{"compound": "C14H14Cl2HgN2O", "space_group": "P-1", "system": "at 3 GPa", "method": "HSE06+D3", "remark": "doubtful", "conduction-band effective mass [m0]": 2.44}
{"compound": "Y3RhAgPdGa3", "space_group": "P-6", "system": "+1.5% uniaxial strain along [11-20], other dimensions held", "method": "r²SCAN+D3(BJ)", "calculated band gap E_g [eV]": 0.00}
{"compound": "PbCN2", "space_group": "P6_3/mmc", "expt.": "PbCN2 (Pnma): density = 6.8 g/cm³", "method": "r2SCAN", "density ρ [g/cm^3]": 5.889, "average nearest-neighbor distance [Å]": 1.586, "length of lattice vector a [Å]": 3.977, "cell length c [Å]": 10.18, "average distance from the Pb site to its 6 nearest neighbors [Å]": 2.645}
{"compound": "Pb2ZnS2Se", "space_group": "Cmc21", "system": "-0.5% biaxial strain in the (001) plane", "method": "N12-SX", "calculated lowest direct band-gap energy E_dir [eV]": 2.300}
{"compound": "NbTa3Co7Cu", "space_group": "P3m1", "method": "PBEsol", "net magnetization [μB per atom]": 0.19}
{"compound": "PbP2O6", "space_group": "P-31m", "system": "at 7.5 GPa", "expt.": "PbP2O6 (amorphous) at ambient pressure: static permittivity = 15.6 (glass)", "method": "PBEsol", "ε_s": 14.2}
{"compound": "RbLiPb2S3", "space_group": "Cm", "method": "PBEsol", "lowest optical phonon frequency at Γ (imaginary shown as negative) [cm⁻¹]": 43.25}
{"compound": "Ni2GaSnAl", "space_group": "Cm", "method": "mBEEF", "calculated band gap E_g [eV]": 0.00}
{"compound": "ScFeO3", "space_group": "R-3c", "method": "SOGGA", "net magnetization [μB per atom]": 0.20}
{"compound": "In2NAs", "space_group": "R3m", "method": "PBEsol", "atomic volume [Å³ per atom]": 21.3}
{"compound": "ScOBr", "space_group": "Pmmn", "expt.": "volume = 20.36 Å³/atom (293 K, diffraction)", "method": "rVV10", "atomic volume [Å³ per atom]": 20.5}
{"compound": "Sc2ZrPd", "space_group": "P4/mmm", "method": "MACE-MPA-0 (machine-learned potential)", "elastic tensor component C44 [GPa]": 42.28, "Poisson's ratio ν_H in the Hill approximation": 0.319, "longitudinal sound velocity v_l (polycrystalline) [km s⁻¹]": 4.619, "S-wave velocity of the polycrystalline material [km s⁻¹]": 2.382, "elastic Debye temperature θ_D [K]": 289.6}
{"compound": "TaCo", "space_group": "Pm-3m", "system": "-3% equibiaxial strain in (001)", "method": "LDA", "remark": "not the ground state; doubtful", "E_strain [meV atom⁻¹]": -11.37, "direction-averaged in-plane stress σ_ip (positive for tension) [GPa]": 5.065}
{"compound": "W2HfVN4", "space_group": "R3m", "method": "r²SCAN-L", "average DOS within approximately ±0.2 eV of the Fermi level [states/eV per atom]": 0.293, "electron spin polarization in an energy window around E_F [%]": -11.97, "maximum site-projected spin moment [Bohr magnetons]": 1.152}
{"compound": "TiTaNbCo", "space_group": "F-43m", "method": "PBEsol", "ΔH_f [eV per atom]": -0.09}
{"compound": "Nb4WCr3N4", "space_group": "Amm2", "system": "uniaxial strain ∥ [100]: +0.5%", "method": "MACE-MPA-0 (machine-learned potential)", "atomic volume [Å³ per atom]": 11.6}
{"compound": "EuHg", "space_group": "Pm-3m", "system": "atoms initially in the CsCl-type arrangement", "method": "PBEsol+SOC", "net magnetization [μB per atom]": 3.46}
{"compound": "Zn2Si2P3Sb", "space_group": "C2", "system": "in the Zn2Si2P3As lattice", "method": "r²SCAN+D3(BJ)+SOC", "harmonic average of the effective mass of holes over crystal directions [m0]": 0.232}
{"compound": "Pb2FeMoO6", "space_group": "P4/mmm", "method": "rev-vdW-DF2", "net magnetization [μB per atom]": 0.33}
{"compound": "CsCuC2", "space_group": "P4/mmm", "method": "RPA@r²SCAN", "ΔH_f [eV per atom]": 0.18}
{"compound": "Tl2MnF4", "space_group": "I4/mmm", "method": "HSE06", "net magnetization [μB per atom]": 0.71}
{"compound": "As2TeO6", "space_group": "Aea2", "method": "LDA", "remark": "doubtful: it includes the strain energy of another functional's geometry", "ΔH_f [eV per atom]": -1.30}
{"compound": "HfMnIr2Co2Al2", "space_group": "P-4m2", "method": "SOGGA", "remark": "doubtful: it includes the strain energy of another functional's geometry", "ΔH_f [eV per atom]": -0.62}
{"compound": "SrLi2Ni", "space_group": "Cmcm", "system": "in the SrLi2Pd lattice", "method": "HSE06", "average DOS within approximately ±0.2 eV of the Fermi level [states/eV per atom]": 0.343, "Voigt–Reuss–Hill shear modulus [GPa]": 12.71, "modulus of elasticity (Hill average) [GPa]": 31.42, "Poisson's ratio ν_H in the Hill approximation": 0.236, "longitudinal sound velocity v_l (polycrystalline) [km s⁻¹]": 3.646, "S-wave velocity of the polycrystalline material [km s⁻¹]": 2.142}
{"compound": "Fe5Pt4Ni", "space_group": "P4/mmm", "system": "uniaxial strain ∥ [001]: -0.75%", "method": "PBEsol", "remark": "doubtful", "E_strain [meV atom⁻¹]": 0.530}
{"compound": "CrWF6", "space_group": "R-3", "method": "PBEsol", "remark": "doubtful: a missing or small moment may come from starting with too little spin, or none", "average DOS within approximately ±0.2 eV of the Fermi level [states/eV per atom]": 0.983, "electron spin polarization in an energy window around E_F [%]": -33.20, "maximum site-projected spin moment [Bohr magnetons]": 3.446}
{"compound": "CTe2", "space_group": "Cmce", "method": "rVV10", "B_0 [GPa]": 11}
{"compound": "CaNiCl4", "space_group": "I4/mcm", "method": "MACE-MPA-0 (machine-learned potential)", "Voigt–Reuss–Hill shear modulus [GPa]": 7.02, "modulus of elasticity (Hill average) [GPa]": 19.74, "elastic tensor component C11 [GPa]": 43.06, "elastic tensor component C12 [GPa]": 31.74, "elastic tensor component C13 [GPa]": 24.46, "elastic tensor component C33 [GPa]": 71.18}
{"compound": "Cd2Zn3STe4", "space_group": "R3m", "method": "Stillinger-Weber (force field)", "atomic volume [Å³ per atom]": 28.4}
{"compound": "Hf5TaVC3", "space_group": "P3m1", "method": "PBEsol", "average DOS within approximately ±0.2 eV of the Fermi level [states/eV per atom]": 0.593, "electron spin polarization in an energy window around E_F [%]": 0.06, "maximum site-projected spin moment [Bohr magnetons]": 0.931}
{"compound": "Sc2AuIn8", "space_group": "P4/mmm", "method": "SG4", "atomic volume [Å³ per atom]": 22.5}
{"compound": "LaY3Hf4O14", "space_group": "R-3m", "system": "-0.5% equibiaxial strain in (0001)", "method": "TPSSh", "calculated lowest direct band-gap energy E_dir [eV]": 4.625}